First-principles data

At the GGA-PBEsol level, Li2CaAg2P2 (R-3m) shows a volume of 16.8 Å³/atom.
At the TPSS level, Bi3Se3O (P63/m) (remark: doubtful) shows a density of states within about 0.4 eV of the Fermi level of 0.303 states/eV per atom.
According to PET-OMat-S (machine-learned potential), HfNb2P (Cmcm) (biaxial ε∥ = +1.5%, (001) plane) has a volume of 17.9 Å³/atom.
At the GGA-PBEsol level, zinc-blende SiGe (F-43m) (remark: without LO-TO splitting) shows a highest zone-center phonon of 409 cm-1. Experimentally, Si0.5Ge0.5 (diamond-type random alloy, Fd-3m) has a highest zone-centre phonon of 490 cm⁻¹ (film, 300 K, Raman scattering).
At the DFT-LDA level, Sc3SnN2 (P63/mmc) shows a density of states within about 0.4 eV of the Fermi level of 0.240 states/eV per atom.
At the r²SCAN level, Hf4NiPd7Zn4 (P-43m) shows a volume of 15.8 Å³/atom.
According to r²SCAN, K2NbRuO6 (Fm-3m) has a calculated band gap of 0.00 eV.
According to r2SCAN+rVV10, Co5Pd3 (R3m) (nonmagnetic calculation) (remark: doubtful: it includes the strain energy of another functional's geometry) has an energy relative to the ferromagnetic start of 685.8 meV per Co atom.